a rutile VO2(100) slab (9.1 Å slab) was studied in revPBE, where its WF equals 5.5 eV. Experimentally, VO2 (P21/c) has a work function of 4.81 eV.

The (111) face of cuprite (Cu2O) (9.8 Å slab) was studied in LAK, where its EA equals 4.1 eV. Experiment gives Cu2O (cuprite, Pn-3m) an electron affinity of 3.1 eV (300 K, approximate value).

HfSe (P-6m2) was studied in SevenNet-l3i5 (machine-learned potential), where its atomic volume equals 20 Å^3/atom.

A thin film exposing the (110) face of Cl1 K1 (~9 Å thick, outermost K replaced by Na) was studied in HSE06@PBE, where its computed minimum vertical band gap equals 5.444 eV.

A zirconium-on-titanium substitution (Zr_Ti) in Si4 Ta1 Ti1 (F222, no. 22) (substitution level 1/6) was studied in r²SCAN+D3(BJ)-ATM (remark: doubtful: it includes the strain energy of another functional's geometry), where its substitution energy equals 0.2 eV.

Within HSE06@PBE, a sheet of InSb3S3Te3 is found to have a computed Eg of 1.1 eV.

Within PBE, Ge2 Hf1 O16 Si3 Sn2 (Pmm2, no. 25) is found to have a computed Eg of 2.0 eV.

The (11-20) surface of ScAlN2 (R3m) (8.1 Å film) was studied in vdW-DF-cx, where its EA equals 2.0 eV.

pilsenite (Bi4Te3) (R-3m, no. 166) was studied in MACE-MPA-0 (machine-learned potential), where its atomic volume equals 36 Å^3/atom. As measured, it has a volume of 34.22 Å³/atom (diffraction).

F4 Fe1 Li1 (Cmmm, no. 65) was studied in PET-OMat-S (machine-learned potential) (remark: not the ground state), where its atomic volume equals 11 Å^3/atom.

Within HSE06@PBE, the (0001) surface of alpha-quartz SiO2 (P3121) (5.5 Å film) is found to have an IP of 9.6 eV. In experiments on SiO2 (amorphous), the ionisation energy is 9.4 eV.

an ordered Mg0.25Cd0.75S0.5Se0.5(010) slab (Cm, no. 8) (10.5 Å slab) was studied in PBEsol, where its surface energy per unit area equals 0.4 J/m².